Simulation summary

DFT (r2SCAN) predicts that rhombohedral C5 Lu1 U2 Zr2 [R-3m] has an atomic volume of 14.5 Å³/atom.
DFT (r2SCAN) predicts that hexagonal Ca1 Cu2 Si1 [P63/mmc] has an atomic volume of 17.7 Å³/atom.
DFT (r2SCAN) gives orthorhombic Ba2 N8 Si5 [Pmn21] an atomic volume of 12.6 Å³/atom.
r2SCAN+U gives cubic perovskite SrCrO3 [Pm-3m] an atomic volume of 11.1 Å³/atom.
HSE06+D3 predicts that tetragonal Hf1 O6 Pb1 Sn1 [P42nm] has an atomic volume of 12.6 Å³/atom.
DFT (r2SCAN) gives orthorhombic Al3 Au1 Ru2 [Cmmm] an atomic volume of 13.9 Å³/atom.
DFT (r2SCAN) predicts that tetragonal Li1 N1 O1 Si1 [P42/m] has an atomic volume of 10.2 Å³/atom.
r2SCAN+rVV10 gives KSiHS [Pnma] an atomic volume of 20.3 Å³/atom.
DFT (r2SCAN) gives Heusler Ni2MnAl an atomic volume of 12.0 Å³/atom.
DFT (r2SCAN) predicts that hexagonal B1 Ir2 Zn1 [P63/mmc] has an atomic volume of 12.3 Å³/atom.
HSE06+D3 gives γ-GaSe [R3m] an atomic volume of 23.7 Å³/atom. Experimentally, GaSe (P63/mmc) has a volume of 24.13 Å³/atom (diffraction).
DFT (PBE) predicts that monoclinic Sc1 Te6 Zr1 [Pm] has an atomic volume of 31.4 Å³/atom.
DFT (r2SCAN) gives hexagonal B1 Nb2 Si3 Zr3 [P63/mcm] an atomic volume of 16.3 Å³/atom.
DFT (r2SCAN) predicts that ScAlCO [P63mc] has an atomic volume of 11.6 Å³/atom. Experiment gives ScAlCO (R-3m) a volume of 11.55 Å³/atom (293 K, diffraction).
DFT (r2SCAN) gives orthorhombic Au1 Ca1 Ge1 [Pnma] an atomic volume of 21.0 Å³/atom.
DFT (r2SCAN) predicts that tetragonal H5 Pb1 Zr3 [P4/nmm] has an atomic volume of 12.5 Å³/atom.